{"formula": "Cs2PdI6", "sg": "I4/mmm", "case": "-0.5% biaxial strain in the (001) plane", "xc": "WC", "remark": "doubtful: the gap is so narrow that the bands may be crossed or inverted", "theoretical electronic band gap [eV]": 0.1}
{"formula": "GaIn2Sb3N6", "sg": "Cm", "xc": "PET-MAD-S 1.6 (machine-learned potential)", "average volume per atom [Å³ per atom]": 18}
{"formula": "Y2Al3BN6", "sg": "Cm", "xc": "PET-OMAD-S+D3(BJ) (machine-learned potential)", "average volume per atom [Å³ per atom]": 11}
{"formula": "In2SiGeO7", "sg": "Cm", "case": "uniaxial strain ∥ [001]: -1.6%", "xc": "DFT-PBE", "remark": "doubtful", "harmonic average of the effective mass of holes over crystal directions [m_e]": 2.187}
{"formula": "AlB7N8", "sg": "Pmm2", "xc": "DFT (LDA)", "average volume per atom [Å³ per atom]": 9}
{"formula": "LaPbAlTiO6", "sg": "P4/nmm", "xc": "AM05", "average electron effective mass [m_e]": 0.59}
{"formula": "HfNiLa2O6", "sg": "P4/mmm", "xc": "MACE-MPA-0 (machine-learned potential)", "wavenumber of the lowest-lying optical phonon at the Brillouin zone centre (negative if imaginary) [cm^-1]": -109.3}
{"formula": "Cr3CaO7", "sg": "Pmmn", "xc": "DFT-r2SCAN", "maximum spin magnetic moment on a single atom [μ_B]": 2.230}
{"formula": "cubic BaTiO3", "sg": "Pm-3m", "case": "+1.2% biaxial strain in the (001) plane", "xc": "RPBE", "theoretical lowest direct bandgap [eV]": 1.829, "lab value": "unstrained BaTiO3 (Pm-3m): band gap = 3.41 eV (thermal gap from high-temperature equilibrium conductivity (above 600 C), conductivity minimum vs PO2)"}
{"formula": "galena (PbS)", "sg": "Fm-3m", "xc": "RPBE", "K_0 [GPa]": 47, "lab value": "bulk modulus = 51 GPa (alpha, rock salt (B1), angle-dispersive powder XRD in DAC)"}
{"formula": "Zn8S5Se3", "sg": "P3m1", "case": "biaxial ε_∥ = -2%, (0001) plane", "xc": "DFT-PBEsol", "average electron effective mass [m_e]": 0.14}
{"formula": "Ga2AsSb", "sg": "P-4m2", "case": "under 1 GPa", "xc": "DFT-PBE", "electronic density of states near the Fermi level (within about 0.2 eV) [states/eV per atom]": 0.390}
{"formula": "TiSTe", "case": "freestanding sheet", "xc": "RPBE", "remark": "doubtful", "electronic density of states near the Fermi level (within about 0.2 eV) [states/eV per atom]": 0.376}
{"formula": "HfZrN2Br2", "case": "sheet, +6% uniaxial strain in its plane, at right angles to a shortest lattice vector, other dimensions held", "xc": "DFT (LDA)", "ionization potential [eV]": 6.5}
{"formula": "CaSrSn2O6", "sg": "P4/mmm", "case": "at 12 GPa", "xc": "HSE06@PBE", "theoretical lowest direct bandgap [eV]": 4.378}
{"formula": "Sc2SeTe2", "case": "freestanding sheet", "xc": "revPBE", "theoretical electronic band gap [eV]": 0.5}
{"formula": "MoW3S6Se2", "sg": "Imm2", "xc": "MS2", "remark": "doubtful: it includes the strain energy of another functional's geometry", "formation energy per atom [eV per atom]": -0.8}
{"formula": "InHf3N4", "sg": "Pm-3m", "xc": "PET-OMAD-S (machine-learned potential)", "remark": "without LO-TO splitting", "highest-frequency Γ mode without LO–TO splitting [cm^-1]": 494}
{"formula": "Cd6S3Se2Te", "sg": "P3m1", "case": "biaxial ε_∥ = -1.5%, (0001) plane", "xc": "DFT-PBE", "lattice strain Δd/d_0 of the (0001) planes [%]": 1.265}
{"formula": "GeSiO4", "sg": "P2", "case": "uniaxial strain ∥ [001]: -1.5%", "xc": "DFT-PBEsol", "average electron effective mass [m_e]": 0.50}
{"formula": "NbTa3O8", "sg": "P2/m", "xc": "DFT (LDA)", "average volume per atom [Å³ per atom]": 11}
{"formula": "AlBiO3", "sg": "R3m", "case": "uniaxial strain ∥ [11-20]: +0.75%", "xc": "AM05", "average electron effective mass [m_e]": 0.31}
{"formula": "Hg2Zn2S3Se", "sg": "Pmm2", "xc": "SevenNet-l3i5+D3(BJ) (machine-learned potential)", "average volume per atom [Å³ per atom]": 23}
{"formula": "ZrCo2Si6", "sg": "P-3m1", "case": "biaxial ε_∥ = -1%, (11-20) plane", "xc": "DFT-PBEsol", "electronic density of states near the Fermi level (within about 0.2 eV) [states/eV per atom]": 0.316, "E_strained − E_unstrained [meV atom⁻¹]": 2.551, "average in-plane stress (σ_xx + σ_yy)/2 (tensile > 0) [GPa]": -2.797}